cobalt platinum silicide CoPtSi2 in P21, no. 4 by MACE-MPA-0 (machine-learned potential) -> shear modulus (VRH average) 43.77 GPa, E_Hill 122.7 GPa
CuZn2O3 in Cm by RPBE -> maximum site-projected spin moment 0.015 Bohr magnetons
lanthanum iron titanium oxide LaFe2TiO6 in P3m1, no. 156 by DFT (PBE) -> density of states within about 0.2 eV of the Fermi energy 0.217 states/eV per atom, spin polarisation in the vicinity of the Fermi level -99.98 %, maximum site-projected spin moment 3.794 Bohr magnetons
ordered WSe0.5Te1.5 in P3m1, no. 156 by r2SCAN+D3(BJ) -> volume 24.1 Å³ per atom
magnesium scandium gallium oxide MgScGaO4 in R3m, no. 160 by DFT (PBEsol) -> volume 11.2 Å³ per atom
hafnium diselenide, 2D form by optB88-vdW -> electron affinity (EA) 5.11 eV
Li2PdH4 in I4/mmm by DFT (PBEsol) -> volume 9.2 Å³ per atom
ordered Cd0.5Hg0.5Se in P3m1, no. 156, under biaxial strain of -1.5% in the (11-20) plane by Stillinger-Weber (force field) -> lowest optical-branch frequency at the BZ center (negative for an imaginary mode) 58.58 1/cm
defect chalcopyrite cadmium gallium telluride, under biaxial strain of +2% in the (100) plane by HSE06@PBE -> calculated band-gap energy 1.71 eV
TiMo2 in P-3m1 by DFT (r2SCAN) (remark: doubtful) -> Fermi velocity averaged over the Fermi surface 3.993 10⁵ m/s
cubic CaZrO3 in Pm-3m, at 3 GPa by PBE0@PBE -> calculated band-gap energy 5.98 eV
NbMoPt6 in P-6m2, +2% uniaxial strain along [0001] by WC -> density of states within about 0.2 eV of the Fermi energy 0.556 states/eV per atom
KF in Fm-3m, at 4 GPa by MS2 -> calculated minimum vertical band gap 7.147 eV; vs experimental value: KF (rocksalt, Fm-3m) at ambient pressure: band gap = 10.7 eV
calcium fluoride in P4/mmm, no. 123 by PBE+D3(BJ) (remark: doubtful: it includes the strain energy of another functional's geometry) -> heat of formation -3.76 eV atom⁻¹; vs experimental value: CaF2 (fluorite, Fm-3m): formation enthalpy = -1228 kJ/mol (298.15 K)
iridium palladium germanide IrPdGe2 in Pmc21, no. 26 by PET-OMAD-S (machine-learned potential) -> shear modulus (VRH average) 58.31 GPa, E_Hill 155.4 GPa
ordered In0.5Ga0.5N in P-4m2, no. 115, under biaxial strain of -0.5% in the (001) plane by DFT (PBEsol) -> energy difference ΔE with respect to the unstrained lattice 0.390 meV/atom, average of the two in-plane principal stresses (tension taken as positive) -0.954 GPa
Li-Zn compound Li3Zn in Fm-3m, no. 225 by DFT (PBEsol) -> density of states within about 0.2 eV of the Fermi energy 0.452 states/eV per atom, Fermi velocity averaged over the Fermi surface 7.453 10⁵ m/s
ordered Cd0.5Zn0.5O in Cm, no. 8, under biaxial strain of -3% in the (001) plane by DFT (PBE) -> volume 14.2 Å³ per atom
Zn2SeTe in R3m, +1% uniaxial strain along [0001] by CHGNet 0.3.0 (machine-learned potential) -> energy difference ΔE with respect to the unstrained lattice 0.287 meV/atom, tension-positive uniaxial stress 0.303 GPa
titanium diselenide, 2D form by DFT (r2SCAN) -> density of states within about 0.2 eV of the Fermi energy 0.243 states/eV per atom
Ti-Co-Cu compound Ti2CoCu in P4/mmm, no. 123 by DFT (PBEsol) -> density of states within about 0.2 eV of the Fermi energy 1.246 states/eV per atom, Fermi velocity averaged over the Fermi surface 2.289 10⁵ m/s, spin polarisation in the vicinity of the Fermi level 3.34 %, maximum site-projected spin moment 0.573 Bohr magnetons
ordered LuTa0.5Nb0.5O4 in C222, no. 21, under an applied pressure of 3 GPa by PET-OMAD-S+D3(BJ) (machine-learned potential) -> volume 13.9 Å³ per atom
WZ gallium arsenide, under biaxial strain of +2.4% in the (0001) plane by GFN1-xTB (tight binding) -> energy difference ΔE with respect to the unstrained lattice 10.11 meV/atom, average of the two in-plane principal stresses (tension taken as positive) 2.689 GPa
hexagonal GST-147 in P-3m1, no. 164, under biaxial strain of +2.4% in the (0001) plane by rev-vdW-DF2 -> energy difference ΔE with respect to the unstrained lattice 7.549 meV/atom, average of the two in-plane principal stresses (tension taken as positive) 1.493 GPa
BaSrTi2O6 in P4/mmm, +1% uniaxial strain along [110] by DFT (PBE) -> volume 12.7 Å³ per atom
ordered Ge1.5Si1.5N4 in P-6, no. 174, under biaxial strain of +0.5% in the (0001) plane by HSE06@PBE -> calculated band-gap energy 4.39 eV
ilmenite-type zinc metagermanate by PET-OMat-S (machine-learned potential) -> volume 10.3 Å³ per atom
rubidium palladium fluoride Rb2PdF6 in Fm-3m, no. 225 by DFT (PBEsol) -> length of lattice vector a 8.559 angstrom, crystal density 4.146 g/cm^3, mean nearest-neighbour (NN) spacing 2.172 angstrom, shortest Rb–neighbor distance in the first coordination shell 3.034 angstrom, distance from rubidium to the furthest atom in its first coordination sphere 3.034 angstrom; vs experimental value: a = 8.57 Å (diffraction)
KH2PO3S in Cm, no. 8, under biaxial strain of +1% in the (010) plane by DFT (PBEsol) -> distance from phosphorus to the furthest atom in its first coordination sphere 1.583 angstrom, εzz (z normal to the (010) plane) -0.570 %
AlNbAs2Br2, 2D form, in-plane strain: -0.8%, biaxial by DFT (PBEsol) -> mean nearest-neighbour (NN) spacing 2.518 angstrom, vertical height h between the lowest and highest atoms 3.358 angstrom, shortest Br–neighbor distance in the first coordination shell 2.606 angstrom, distance from bromine to the furthest atom in its first coordination sphere 2.767 angstrom
Pt-Ag compound PtAg3 in Pm-3m, no. 221 by DFT (PBE) (remark: doubtful) -> crystal density 12.61 g/cm^3
Fe-Co-Pt-Ni compound FeCoPtNi in Pmmm, no. 47 by PET-OMat-S (machine-learned potential) -> bulk modulus 178 GPa